DFT results

HfSiO4 (F-43m)
functional: GW (G0W0@LDA)
calculated lowest direct bandgap: 7.363 eV

Cd$_{2}$HgMgSe$_{4}$ (Cm)
functional: HSE06@PBE
calculated lowest direct bandgap: 1.443 eV

MgSiN$_{2}$ (magnesium silicon nitride) (R3m), +3% biaxial (0001) strain at constant perpendicular cell length
functional: AM05
calculated lowest direct bandgap: 1.129 eV
measured: MgSiN2 (Pna21): smallest direct gap 6.35 eV (film, optical transmittance)

10H-carborundum (P3m1)
functional: HSE06@PBE
calculated lowest direct bandgap: 4.191 eV
measured: SiC (3C, F-43m): smallest direct gap 6.0 eV (298 K)